{"compound": "Ti3C2Si MAX phase", "method": "DFT (r2SCAN)", "volume [Å³/atom]": 12.0, "measured": "volume = 11.89 Å³/atom (diffraction)"}
{"compound": "Ti2CN", "space_group": "P-3m1", "system": "P-3m1 order with 33% unlike pairs", "method": "DFT (PBEsol)", "volume [Å³/atom]": 9.7}
{"compound": "GaAl5P4As2", "space_group": "Cm", "system": "-1% biaxial strain in the (001) plane", "method": "DFT (LDA)", "volume [Å³/atom]": 20.5}
{"compound": "Ba2VO3H", "space_group": "Immm, No. 71", "system": "under 12 GPa", "method": "PET-OMat-S (machine-learned potential)", "volume [Å³/atom]": 14.1}
{"compound": "Cs2MnF4", "space_group": "I4/mmm", "method": "SevenNet-0 (machine-learned potential)", "volume [Å³/atom]": 20.9}
{"compound": "YNbSe4", "space_group": "I41/a, No. 88", "method": "DFT (r2SCAN)", "volume [Å³/atom]": 26.5}
{"compound": "Ti2Mo2CN", "space_group": "Imm2, No. 44", "system": "(100) plane strained biaxially by -3%", "method": "PET-MAD-S 1.6 (machine-learned potential)", "volume [Å³/atom]": 11.9}
{"compound": "Ti2Nb2NiAl7", "space_group": "Imm2, No. 44", "method": "DFT (PBEsol)", "volume [Å³/atom]": 15.2}
{"compound": "SiSe2", "space_group": "P-3m1, No. 164", "system": "(0001) plane strained biaxially by +1.5%", "method": "r²SCAN+rVV10", "volume [Å³/atom]": 22.2, "measured": "unstrained SiSe2 (Ibam): volume = 28.28 Å³/atom (diffraction)"}
{"compound": "Ba2Ir3O8", "space_group": "C2/m", "system": "+1.2% biaxial strain in the (001) plane", "method": "MACE-MPA-0 (machine-learned potential)", "volume [Å³/atom]": 15.8}
{"compound": "CeRu2CP", "space_group": "Cmcm, No. 63", "system": "(001) plane strained biaxially by +0.75%", "method": "DFT (PBEsol)", "volume [Å³/atom]": 14.8}
{"compound": "BiN9", "space_group": "R-3, No. 148", "method": "HSE06+D3", "volume [Å³/atom]": 14.6}